How well do first-principles methods describe CaTe2O5 (P21/c)?

Volume. Calculations give 16.81 Å³/atom with PBE+D3, 17.47 Å³/atom with PBE0, 17.02 Å³/atom with r2SCANh, 19.74 Å³/atom with BLYP, 17.09 Å³/atom with r2SCAN meta-GGA, 20.1 Å³/atom with RPBE, 16.52 Å³/atom with r2SCAN+rVV10, 18.59 Å³/atom with B3LYP, 18.16 Å³/atom with DFT (PBE), 16.87 Å³/atom with r2SCAN0, 15.7 Å³/atom with DFT-LDA, 16.74 Å³/atom with DFT (PBEsol), 16.59 Å³/atom with HSEsol and 17.49 Å³/atom with HSE06 hybrid DFT. Experiment gives 16.87 Å³/atom (293 K, diffraction).